Computed values

At the r2SCAN meta-GGA level, PdNi2Co (P3m1) shows a net magnetic moment μ of 1.0 μB per atom. At the DFT-LDA level, La2Mn3AuSi4 (P-4m2) (+1.5% biaxial strain in the (001) plane, other dimensions held) (remark: doubtful) shows a net magnetic moment μ of 0.6 μB per atom. At the PBE+D3(BJ) level, ZnCuCe (Imm2) shows a net magnetic moment μ of 0.2 μB per atom. According to r2SCAN meta-GGA, Co2Sr (Fd-3m) (on the lattice of SrRh2) has a net magnetic moment μ of 1.0 μB per atom. According to DFT (PBEsol), CrTi4N3 (P6_3/mmc) (on the lattice of Ti4AlN3) has a net magnetic moment μ of 0.3 μB per atom. According to r2SCAN meta-GGA, Mn4N (Pm-3m) has a net magnetic moment μ of 2.8 μB per atom. Experiment gives it a net moment of 0.22 μB/atom (on a bulk sample). At the r2SCAN meta-GGA level, Re2Mn5O12 (C2/m) shows a net magnetic moment μ of 1.2 μB per atom. According to SCAN, ZrHfCr2N4 (Cmmm) (-4.5% biaxial strain in the (001) plane, other dimensions held) has a net magnetic moment μ of 0.6 μB per atom. According to DFT (PBE), NbErO4 (I-4m2) has a net magnetic moment μ of 0.5 μB per atom. According to DFT (PBEsol), FeCo3PtNi3 (Pmm2) (+2.4% uniaxial strain along [010]) has a net magnetic moment μ of 1.3 μB per atom. According to r2SCAN meta-GGA, V6La4O19 (C2) has a net magnetic moment μ of 0.0 μB per atom. At the TPSS level, NiMn3N (P-4m2) shows a net magnetic moment μ of 0.0 μB per atom. At the MS2 level, CrKRb2F6 (Fm-3m) shows a net magnetic moment μ of 0.3 μB per atom. At the DFT (PBE) level, Ni2FeO3 (P-3m1) (+1.6% biaxial strain in the (10-10) plane, other dimensions held) (remark: not the ground state) shows a net magnetic moment μ of 1.3 μB per atom. At the r²SCAN+rVV10 level, MnZnTe2 (R3m) (remark: not the ground state) shows a net magnetic moment μ of 1.2 μB per atom. According to HSE06 hybrid DFT, HfTiTa2O8 (C222) has a net magnetic moment μ of 0.1 μB per atom.